DFT results

Sr6Ca2N4Se (#160) (biaxially strained by +1.6% in the (0001) plane) was studied in HSE06, where its lowest Γ-point phonon frequency excluding acoustic modes (imaginary reported as negative) equals 65.28 cm^-1.

scheelite-type barium tungstate (#88) (under 3 GPa) was studied in r2SCAN, where its lowest Γ-point phonon frequency excluding acoustic modes (imaginary reported as negative) equals 60.63 cm^-1, its average high-frequency dielectric constant equals 3.373, its mean long-wavelength refractive index equals 1.837 and its optical anisotropy Δn (ne − no) equals 0.002. When BaWO4 (I41/a) at ambient pressure is measured, the refractive index is 1.84.

antifluorite magnesium silicide was studied in HISS, where its lowest Γ-point phonon frequency excluding acoustic modes (imaginary reported as negative) equals 267.0 cm^-1.

Within PBEsol, Y2TaNbSi2 (#115) is found to have a lowest Γ-point phonon frequency excluding acoustic modes (imaginary reported as negative) of 126.3 cm^-1.

FeIr7 (#225) (under 5 GPa) was studied in r2SCAN (remark: not the ground state), where its lowest Γ-point phonon frequency excluding acoustic modes (imaginary reported as negative) equals 92.31 cm^-1.

ZrNi2In (#194) was studied in MACE-MPA-0 (machine-learned potential), where its lowest Γ-point phonon frequency excluding acoustic modes (imaginary reported as negative) equals 82.18 cm^-1.

Within r2SCAN+D4, BaZnS2O8 (#148) is found to have a lowest Γ-point phonon frequency excluding acoustic modes (imaginary reported as negative) of 96.51 cm^-1, an average high-frequency dielectric constant of 2.845, a mean long-wavelength refractive index of 1.687 and an optical anisotropy Δn (ne − no) of -0.026.

Within N12, B3PAsSb (P3m1) (at 4 GPa) is found to have a lowest Γ-point phonon frequency excluding acoustic modes (imaginary reported as negative) of 104.1 cm^-1.